Simulation summary

RbCd4As3 (R-3m), (11-20) surface, 4.5 Å film / DFT-PBEsol / calculated VBM–CBM gap 1.04 eV
GaSe (P-6m2), free-standing 2D crystal, 4 layers / HSE06@PBE / E_vac − E_VBM 5.53 eV [lab value: GaSe (P-6m2): ionisation energy = 5.4 eV (ultraviolet photoemission in ultrahigh vacuum)]